Computed values

At the LDA level, tetragonal Sc5P4S [I4/mmm, No. 139] (under 9 GPa pressure) shows a theoretical energy gap of 0.00 eV.

At the PBEsol level, wolframite-type manganese tungstate shows a theoretical energy gap of 0.45 eV.

At the PBEsol level, Mg4TeSeS10 [P-1] (at 1 GPa) shows a near-Fermi-level density of states (DOS, window half-width ≈ 0.4 eV) of 0.222 states/eV per atom.

According to HSE06+D3, α-KrF2 [I4/mmm] (at 2 GPa) has an a-axis lattice constant of 4.017 Å, a lattice constant c of 6.444 Å, a theoretical density of 3.890 g cm⁻³, a nearest-neighbor distance averaged over all atoms of 1.875 Å, a shortest center-to-vertex distance in the F coordination polyhedron of 1.875 Å and a d_max from F to its first coordination shell of 1.875 Å. In the lab, KrF2 (I4/mmm) at ambient pressure shows a = 4.179, c = 6.489 Å (single crystal, 148 K, single-crystal X-ray diffraction). In the lab, KrF2 (solid) at ambient pressure shows a density of 3.2 g/cm³.